r2SCAN meta-GGA predicts that tetragonal ordered BaTi$_{0.5}$Zr$_{0.5}$O$_{3}$ in P4/mmm (ε_[100] = +1%, uniaxial) has a calculated band gap of 2.65 eV. As measured, unstrained BaTi0.5Zr0.5O3 (alloy, Pm-3m) has a band gap of 3.3 eV (diffuse reflectance).
PET-OMAD-S (machine-learned potential) predicts that monoclinic Ba$_{2}$Pd$_{7}$Hg$_{3}$O$_{14}$ in C2/m (ε_[001] = +1.2%, uniaxial) has an energy relative to the unstrained cell of 0.911 meV/atom and a uniaxial stress, positive in tension of 1.764 GPa.
MACE-MPA-0 (machine-learned potential) predicts that rhombohedral Co$_{3}$Sn$_{2}$S$_{2}$ in R$\bar{3}$m ((0001) biaxial strain, ε = -1%) has an energy relative to the unstrained cell of 2.225 meV/atom and a mean in-plane stress, positive in tension of -2.345 GPa.
DFT (PBEsol) gives hexagonal MnRhGe in P$\bar{6}$2m (ε_[1$\bar{1}$00] = -3%, uniaxial) a net magnetic moment of 1.27 μB per atom.